Computed values

Formula  Space group  System  Method  Remark  Result  experiment
K2NaAlF6  Fm-3m  +2% biaxial strain in the (110) plane  revPBE+D3(BJ)  -  volume 14.2 A^3/atom  unstrained K2NaAlF6 (Fm-3m): volume 13.36 Å³/atom (diffraction)
Si2GeC  P1  -  DFT-r2SCAN  -  volume 15.1 A^3/atom  -
MoB4  Immm  -1% biaxial strain in the (001) plane  DFT-PBEsol  -  maximum distance from B to its first-shell neighbors 1.927 angstrom; ε_zz (z normal to the (001) plane) 0.198 %  -
ordered Hf0.5Ti0.5Ge  P2_1/m  -  SCAN  doubtful  density of states N(E) averaged over approximately E_F ± 0.2 eV 0.242 states/eV per atom  -
CdPbSSe  Cm  -  DFT-PBE  -  mean bond length between the Pb site and its 4 nearest neighbours 2.953 angstrom  -
Ag3VO4  P-1  under biaxial strain of +2% in the (001) plane  DFT-HSE06  -  theoretical minimum direct energy gap 2.472 eV  -
RhPtAl2  P4/mmm  -  DFT-PBE  without LO-TO splitting  highest-frequency Γ mode without LO–TO splitting 373 cm⁻¹  -
RuCo3Si8  Cmmm  -  PET-OMat-S (machine-learned potential)  without LO-TO splitting  highest-frequency Γ mode without LO–TO splitting 347 cm⁻¹  -
rhombohedral BiFeO3  R3c  -  rSCAN  -  theoretical electronic band gap 1.76 eV  -
ordered Ge0.5Sn0.5S0.5Se1.5  -  atomically thin sheet  DFT-PBE  -  ⟨d_NN⟩ 2.571 angstrom; thickness d from the bottommost to the topmost atom 3.177 angstrom; unit-cell parameter a 3.710 angstrom; lattice parameter b 6.429 angstrom; mean bond length between the Ge site and its 6 nearest neighbours 2.573 angstrom  -
Pd8Pb3Si  P-6m2  -  SevenNet-0 (machine-learned potential)  -  volume 17.7 A^3/atom  -
MnFe2Pt4Pd5  Pmmm  on the lattice of MnFe2Pt4Ni5  DFT-PBEsol  -  density of states N(E) averaged over approximately E_F ± 0.4 eV 0.905 states/eV per atom; spin polarisation in the vicinity of the Fermi level -21.35 %; highest spin magnetic moment among all atomic sites 3.479 μB  -
Zn6CN2Te  Pmn2_1  +3.6% biaxial strain in (100), no Poisson relaxation  DFT-PBE  -  reciprocal of the direction-averaged inverse hole effective mass 1.476 m_0; E_strained − E_unstrained 9.927 meV per atom; half-trace of the in-plane stress tensor (compression negative) 2.258 GPa  -
Pd2In3  P-3m1  -  DFT-PBEsol  -  volume 19.6 A^3/atom  -
NaInF4  R-3m  -  DFT-PBE  doubtful  reciprocal of the direction-averaged inverse hole effective mass 4.934 m_0  -
WNi  P4/mmm  under biaxial strain of -1.2% in the (001) plane  DFT-r2SCAN  -  mean Fermi speed 4.031 10⁵ m/s  -